First-principles data

intermetallic BaRh3Ga2 [P6/mmm] by HSE06 hybrid DFT => theoretical band gap 0.00 eV
Lu2TeSeH2 [P-6m2], 2/2 superlattice by DFT-LDA => theoretical band gap 1.04 eV
Sc2Au2ZnCu [I4/mmm] by GGA-PBEsol => theoretical band gap 0.00 eV
cesium iodide (CsI2) [C2/m] by DFT-LDA => theoretical band gap 1.48 eV
ordered In0.8Al0.2P [I-4] by GW (G0W0@HSE06) => theoretical band gap 2.00 eV [measured: In0.8Al0.2P (P63mc): band gap = 1.8 eV (nanostructure, 300 K, broad cathodoluminescence peak assigned to the shell)]
lithium phosphate [P-3m1] by HSE06+D3(BJ) => theoretical band gap 7.55 eV [measured: Li3PO4 (Pnma): optical gap = 8.37 eV (single crystal, 78 K, optical absorption edge at K = 100 cm-1)]
ordered WSi0.5Ge0.5 [Cmmm], using the Ti2SiGe cell parameters by HSE12 => theoretical band gap 0.00 eV
ordered Mg3In0.5Al0.5 [Amm2] by r2SCAN meta-GGA => theoretical band gap 0.00 eV
intermetallic Ti3Cr2 [R-3m], using the Ti3Mo2 cell parameters by LAK => theoretical band gap 0.00 eV
intermetallic ScNi4Pb [Cmmm], using the ScNi4Ga cell parameters by HSE06 hybrid DFT => theoretical band gap 0.00 eV
lead mercury selenide (Pb6HgSe7) [I4/mmm] by r2SCAN meta-GGA => theoretical band gap 0.22 eV
Li2Al2SeS3 [C2] by HSE06 hybrid DFT => theoretical band gap 4.36 eV
vanadium molybdenum nitride (V4Mo2N3) [C2] by HSE06 hybrid DFT => theoretical band gap 0.00 eV
NiCu [P-6m2] by SCAN => theoretical band gap 0.00 eV
intermetallic Zr2TaRu6In3 [Cmmm] by DFT-LDA => theoretical band gap 0.00 eV
BaSrZn2SiAl [P3m1] by r2SCAN meta-GGA => theoretical band gap 0.00 eV
calcium tin oxide (Ca6SnO8) [Fm-3m], using the Cd6SnO8 cell parameters by HSE06 hybrid DFT => theoretical band gap 5.13 eV
CaIr2SiGe [I4mm] by HISS => theoretical band gap 0.00 eV
gallium aluminum phosphide (Ga2AlP3) [I-4m2], biaxially strained by -0.75% in the (001) plane by DSH => theoretical band gap 2.27 eV
Pd2SiGeS8 [P-1] by HSE06+D3(BJ) => theoretical band gap 1.06 eV
HfSi5C6 [R3] by r2SCAN+D3(BJ) => theoretical band gap 1.66 eV
Ga3AlPSb3 [Cm], -2% biaxial strain in the (010) plane by DFT-LDA => theoretical band gap 0.00 eV
Li4Sr3SnPbN6 [Cm], using the Li4Sr3SnGeN6 cell parameters by DFT-LDA => theoretical band gap 1.20 eV
intermetallic Sc2RuSn [P4/mmm] by PBEsol+DMFT => theoretical band gap 0.00 eV